C16H10CdN6S2 (P-1): calculated and measured properties

Volume. Experiment gives 11.54 Å³/atom (213 K, diffraction). Calculations give 10.99 Å³/atom with r2SCAN+rVV10.